Simulation summary

We ran DFT (PBE) on SnSiO4 in C2 (-2.4% biaxial strain in the (010) plane) and found that its mean atomic volume is 18 A^3/atom. When H-LaBO3 in P21/m (-1% uniaxial strain along [001]) is calculated with PBE+D3, the mean atomic volume is 13 A^3/atom. Experimentally, unstrained LaBO3 (P21/m) has a volume of 12.86 Å³/atom (diffraction). We ran DFT (PBE) on ZrSiO4 in F-43m and found that its mean atomic volume is 24 A^3/atom. Measurements on ZrSiO4 (I41/amd) find a volume of 10.93 Å³/atom (diffraction). When α-Sn in Fd-3m is calculated with SCAN, the mean atomic volume is 35 A^3/atom. In the lab, it shows a volume of 34.19 Å³/atom (diffraction). We ran DFT (PBE) on W2MoN3 in P-6m2 (-1% uniaxial strain along [1-100]) and found that its mean atomic volume is 10 A^3/atom. We ran DFT (PBEsol) on mercury zinc sulfide (HgZnS2) in R3m (-1.6% biaxial strain in the (11-20) plane) and found that its mean atomic volume is 22 A^3/atom. When hafnium zirconium titanium oxide (HfZrTi2O8) in C2/m (-0.5% biaxial strain in the (100) plane) is calculated with r2SCAN meta-GGA, the mean atomic volume is 11 A^3/atom. We ran MACE-MPA-0 (machine-learned potential) on potassium nickel arsenide (K2NiAs2) in Cmcm and found that its mean atomic volume is 28 A^3/atom. When it is measured, the volume is 26.32 Å³/atom (diffraction). We ran DFT-LDA on Sn2AsBr in Amm2 (at 1 GPa) and found that its mean atomic volume is 25 A^3/atom. When fluorite-type PtGa2 (-0.8% biaxial strain in the (001) plane) is calculated with r2SCAN meta-GGA, the mean atomic volume is 17 A^3/atom. In experiments on unstrained PtGa2 (Fm-3m), the volume is 17.21 Å³/atom (diffraction). We ran PET-OMat-S (machine-learned potential) on Ca3Cu2O4Cl2 in I4/mmm (+1.2% uniaxial strain along [001]) and found that its mean atomic volume is 15 A^3/atom. When TiNbCo2 in Pmm2 is calculated with DFT (PBE), the mean atomic volume is 14 A^3/atom.